Formula, Symmetry, System, Theory, Atomic volume [Å³/atom], measured
In6SbAs2P3, P31m, -, r²SCAN, 28.1, -
Sc4InN5, I4/m, -0.8% biaxial strain in the (100) plane, PET-OMat-S+D3(BJ) (machine-learned potential), 11.4, -
TaNbRu2, P4mm, -, PET-MAD-S 1.6 (machine-learned potential), 15.9, -
indium nitride, -, -0.75% biaxial strain in the (11-20) plane, GGA-PBEsol, 15.4, unstrained InN (P63mc): volume 15.39 Å³/atom (diffraction)
FeCoGa2, P4/mmm, -2.4% uniaxial strain along [110], MACE-MPA-0 (machine-learned potential), 12.1, -
MgSnS2, P4/mmm, -, GGA-PBEsol, 20.9, -
VMnB8, P2/m, -, PET-OMat-S (machine-learned potential), 7.5, -
Sr2NbPbO6, P4/mmm, -, r²SCAN, 14.7, -
La2V2O9, C2/m, at 5 GPa, SevenNet-l3i5 (machine-learned potential), 13.1, -
In6PAs5, P3m1, +1.2% biaxial strain in the (0001) plane, PET-OMAD-S (machine-learned potential), 28.2, -
iridium triantimonide, Im-3, -0.8% uniaxial strain along [111], GGA-PBEsol, 24.9, unstrained IrSb3 (Im-3): volume 24.73 Å³/atom (diffraction)
GeSi11, P3m1, -, GFN1-xTB (tight binding), 22.2, -
SnHfS4, P-3m1, -, PET-OMAD-S+D3(BJ) (machine-learned potential), 20.7, -
alpha-titanium aluminum carbide 312, -, -, PET-OMat-S (machine-learned potential), 12.8, -
PbSrTiSnO6, P4/mmm, -, MACE-MPA-0 (machine-learned potential), 13.2, -
LiNbSO, Pmm2, -, GGA-PBE, 15.4, -